First-principles data

We ran BLYP on aluminium phosphate (AlPO<sub>4</sub>) (space group F-43m, no. 216) (lattice parameters set to AlVO<sub>4</sub> values) (remark: without LO-TO splitting) and found that its maximum zone-center phonon frequency (no LO-TO splitting) is 882 cm⁻¹.

We ran DFT-r2SCAN on PbGe5Si2 (space group Pmm2) (remark: without LO-TO splitting) and found that its maximum zone-center phonon frequency (no LO-TO splitting) is 396 cm⁻¹.

When Hf2NbAg (space group P4/mmm) is calculated with DFT-PBEsol, the elastic stiffness c13 is 109.1 GPa, the elastic stiffness c33 is 139.1 GPa, the elastic stiffness c44 is 72.39 GPa, the Drude ħω_p (rms average over x, y and z) is 4.973 eV, the bare in-plane plasma frequency ω<sub>p</sub>,ab is 5.251 eV and the ħω_p,c is 4.364 eV.

We ran DFT-r2SCAN on SrCu2 (space group P6/mmm) (remark: without LO-TO splitting) and found that its maximum zone-center phonon frequency (no LO-TO splitting) is 189 cm⁻¹.

We ran HISS on Cu<sub>2</sub>CdHfSe<sub>2</sub>Te<sub>2</sub> (space group Fmm2, no. 42) ((001) biaxial strain, ε = +1%) and found that its calculated direct band gap is 2.060 eV.

We ran SOGGA on IrPdCuGa (space group F-43m, no. 216) ((001) biaxial strain, ε = -1%) and found that its density of states N(E) averaged over approximately E<sub>F</sub> ± 0.2 eV is 0.349 states/eV per atom, its average v<sub>F</sub> is 5.682 10⁵ m/s, its E<sub>strained</sub> − E<sub>unstrained</sub> is 1.387 meV atom⁻¹ and its average in-plane normal stress (+ tensile, − compressive) is -1.657 GPa.

When Ba<sub>2</sub>SrLaO<sub>4</sub> (space group C2/m, no. 12) is calculated with DFT (LDA), the calculated bandgap is 0.00 eV.

When BaNiCuSi (space group P6<sub>3</sub>mc, no. 186) is calculated with revTPSS, the calculated bandgap is 0.00 eV.

We ran SevenNet-l3i5 (machine-learned potential) on SrAuSn (space group P4/nmm, no. 129) and found that its average volume per atom is 29.3 Å3/atom. Experimentally, SrAuSn (Pnma) has a volume of 25.91 Å³/atom (diffraction).

When ordered Al<sub>0.5</sub>Ga<sub>0.5</sub>O (space group Imm2, no. 44) is calculated with DFT-r2SCAN, the maximum phonon frequency at Γ (simulation cell) is 747.9 cm⁻¹.

We ran HISS on PbZn<sub>3</sub>Se<sub>3</sub>Te (space group Pmm2, no. 25) (remark: without LO-TO splitting) and found that its maximum zone-center phonon frequency (no LO-TO splitting) is 219 cm⁻¹.

We ran HSE06+D3(BJ) on MgV<sub>2</sub>Br<sub>6</sub> (space group C2/m, no. 12) (lattice parameters set to MgV<sub>2</sub>Cl<sub>6</sub> values) and found that its maximum local spin moment is 2.651 Bohr magnetons.

We ran DFT-r2SCAN on V<sub>5</sub>Os (space group Cmmm, no. 65) and found that its average volume per atom is 13.2 Å3/atom.

When AuZn<sub>2</sub>AlTe<sub>4</sub> (space group I-42m, no. 121) is calculated with DFT-PBEsol, the min. optical phonon freq. at Γ (imag. as negative) is 34.94 cm⁻¹.

We ran DFT-HSE06 on ordered PbS<sub>0.6</sub>Se<sub>0.4</sub> (space group C2/m, no. 12) and found that its calculated direct band gap is 0.840 eV.

When ZrNbSi (space group Ima2, no. 46) is calculated with PET-MAD-S 1.6 (machine-learned potential) (remark: without LO-TO splitting), the maximum zone-center phonon frequency (no LO-TO splitting) is 359 cm⁻¹.